{"formula": "O4OsRb3", "sg": "I4/mmm, #139", "xc": "SCAN+rVV10", "magnetization M [μB per atom]": 0.12}
{"formula": "Cl6Cs2NaSm", "sg": "Fm-3m, #225", "xc": "DFT-r2SCAN", "magnetization M [μB per atom]": 0.50}
{"formula": "In5MnPt6", "sg": "Immm, #71", "xc": "DFT-PBEsol", "magnetization M [μB per atom]": 0.35}
{"formula": "Co5Pt6", "sg": "Immm, #71", "xc": "DFT (LDA)", "magnetization M [μB per atom]": 1.00}
{"formula": "Cd4Cr2Rh3Ru3", "sg": "Pmmm, #47", "xc": "DFT-PBEsol", "remark": "doubtful", "magnetization M [μB per atom]": 0.08}
{"formula": "O4PV", "sg": "Cmcm, #63", "xc": "MS1", "magnetization M [μB per atom]": 0.33}
{"formula": "C2Eu", "sg": "C2/c, #15", "xc": "DFT-HSE06", "magnetization M [μB per atom]": 2.33, "measured": "C2Eu (I4/mmm): saturation moment per atom = 2.333 μB (magnetization)"}
{"formula": "C2CuN2Se2", "sg": "C2/m, #12", "case": "pressurized to 0.5 GPa", "xc": "DFT-r2SCAN", "magnetization M [μB per atom]": 0.09}
{"formula": "HfSe6VZr", "sg": "P312, #149", "xc": "r²SCAN+rVV10", "magnetization M [μB per atom]": 0.13}
{"formula": "FeV2S4", "sg": "C2/m", "xc": "DFT (LDA)", "magnetization M [μB per atom]": 0.06}
{"formula": "CrKO6Os", "sg": "P312, #149", "xc": "LDA+U", "magnetization M [μB per atom]": 0.33}
{"formula": "PdUZn4", "sg": "F-43m, #216", "xc": "DFT-r2SCAN", "magnetization M [μB per atom]": 0.55}
{"formula": "FePt2Ni", "sg": "P4/mmm", "xc": "r²SCAN+SOC", "magnetization M [μB per atom]": 1.27}
{"formula": "MnC18N5H16O4", "sg": "P-1, #2", "case": "uniaxial strain ε = +1.5% along [001]", "xc": "rVV10", "remark": "doubtful: the cell isn't fully relaxed", "magnetization M [μB per atom]": 0.09}
{"formula": "Hg2PdTi", "sg": "P4/mmm, #123", "xc": "DFT-PBEsol", "remark": "not the ground state", "magnetization M [μB per atom]": 0.37}
{"formula": "BrErS", "sg": "Pmmn, #59", "xc": "r²SCAN+D3(BJ)", "magnetization M [μB per atom]": 1.00}
{"formula": "CMn2NiZn", "sg": "P4/mmm, #123", "case": "UUD spin structure", "xc": "BEEF-vdW", "magnetization M [μB per atom]": 0.30}
{"formula": "Fe6Ni2PdPt", "sg": "P4mm, #99", "case": "biaxial ε_∥ = -1.5%, (001) plane", "xc": "DFT-r2SCAN", "magnetization M [μB per atom]": 1.94}
{"formula": "F2MnS6", "sg": "C2/m, #12", "case": "biaxial ε_∥ = -2.4%, (010) plane", "xc": "OFR2", "magnetization M [μB per atom]": 0.56}
{"formula": "BrCrTe", "sg": "R3m, #160", "xc": "r²SCAN+rVV10", "magnetization M [μB per atom]": 1.00}
{"formula": "KNaPuCl6", "sg": "Cm", "case": "+3% biaxial strain in the (001) plane, other dimensions held", "xc": "DFT-HSE06", "magnetization M [μB per atom]": 0.44}
{"formula": "BaFeO8S2", "sg": "P-3m1, #164", "xc": "r²SCAN+rVV10", "magnetization M [μB per atom]": 0.33}
{"formula": "Mn3Fe3PdNi", "sg": "Cmme", "xc": "DFT-PBEsol", "magnetization M [μB per atom]": 2.03}
{"formula": "beta-LiO5PV", "xc": "revTPSS", "magnetization M [μB per atom]": 0.12}